DFT results

RhNiAl2 in P4/mmm by MACE-MPA-0 (machine-learned potential) -> atomic volume 12.8 Å^3/atom
ordered InTe₀.₅Se₀.₅ in Pmn2₁, No. 31 by rev-vdW-DF2 -> atomic volume 33.1 Å^3/atom
CsTlI2Br in P4/mmm by DFT (LDA) -> atomic volume 41.5 Å^3/atom
AlN in P6̄m2, No. 187 by r2SCAN+rVV10 -> atomic volume 11.9 Å^3/atom [observed: AlN (P63mc): volume 10.43 Å³/atom (diffraction)]
ordered Hf₀.₅Zr₀.₅W₂ in F4̄3m, No. 216 by DFT-PBE -> atomic volume 18.6 Å^3/atom
Cd₃SeTe₂ in Imm2, No. 44 by MACE-MPA-0 (machine-learned potential) -> atomic volume 34.4 Å^3/atom
CoPdGeSi in P4mm by MACE-MPA-0 (machine-learned potential) -> atomic volume 13.5 Å^3/atom
SnGe₃Si₈ in C2, No. 5 by GFN1-xTB (tight binding) -> atomic volume 23.2 Å^3/atom
ordered Mg₀.₂Hg₀.₈S in R3m, No. 160 by DFT-PBE -> atomic volume 26.2 Å^3/atom
Al₃Cu in Pm3̄m, No. 221 by DFT (r2SCAN) -> atomic volume 14.7 Å^3/atom
NbSe₂ in P6₃/mmc, No. 194 by PBE+D3(BJ) -> atomic volume 20.5 Å^3/atom [observed: volume 21.44 Å³/atom (diffraction)]
Pb2SSe in R-3m by DFT-PBEsol -> atomic volume 27.0 Å^3/atom